Simulation summary

We ran r²SCAN on Ir4Co6NiPtAl4 (Fmmm) (remark: doubtful) and found that its volume is 13 Å³ per atom. When Pt4Sn (Imma) is calculated with r²SCAN, the volume is 17 Å³ per atom. We ran BEEF-vdW on In2SnGeGa2Te6 (Amm2) and found that its volume is 31 Å³ per atom. We ran r²SCAN on MgZr3Co3Ru (Cm) and found that its volume is 16 Å³ per atom. We ran PET-OMAD-S (machine-learned potential) on Nb2Rh2InSb (I-42d) and found that its volume is 19 Å³ per atom. We ran r²SCAN on Ti2ZnGa3 (P2/m) and found that its volume is 15 Å³ per atom. We ran GGA-PBEsol on La8AgGa2 (C2/m) and found that its volume is 29 Å³ per atom. We ran r²SCAN on In2AlNP2 (Imm2) and found that its volume is 20 Å³ per atom. When CaRhP (I41md) is calculated with GGA-PBEsol, the volume is 19 Å³ per atom. In experiments on YbAl2Ge2 (P-3m1), the volume is 21.34 Å³/atom (293 K, diffraction). When YbAl2Ge2 (P-3m1) is calculated with PET-OMat-S (machine-learned potential) (remark: doubtful: it relaxed to a cell whose proportions differ from the given one's by over 8%), the volume is 21 Å³ per atom. When NbPd3Zn2 (P4/mmm) is calculated with PET-OMAD-S (machine-learned potential), the volume is 14 Å³ per atom. We ran GGA-PBEsol on BaSnS3 (C2/m) and found that its volume is 28 Å³ per atom.